Calculated properties

Task: estimate the DFT-PBE result for HfTiNbRuN4 (P2/m).
Answer: density of states within about 0.2 eV of the Fermi level 0.790 states/eV per atom

Q: What does PBE+D3(BJ) give for antimony telluride (#166)?
A: The bulk modulus is 40 GPa.
Experimentally, it has a bulk modulus of 30.2 GPa (powder, high-pressure X-ray diffraction).